{"formula": "CaAl3Ge", "sg": "P1", "case": "neutral Al-on-Ge antisite, 25-atom cell, from the pure elements", "xc": "MACE-MPA-0 (machine-learned potential)", "remark": "doubtful", "defect formation energy [eV]": 0.19}
{"formula": "orthorhombic perovskite potassium manganese fluoride", "sg": "Pnma, #62", "xc": "B3PW91", "remark": "not the ground state", "calculated widest gap near the Fermi level [eV]": 4.100, "calculated gap between filled and empty levels [eV]": 4.100, "largest spin moment on one atom [μB]": 4.641, "experimental value": "ordered moment 4.8 μB (for Mn, give or take 0.2, at 10 K, by neutron diffraction, on a powder)"}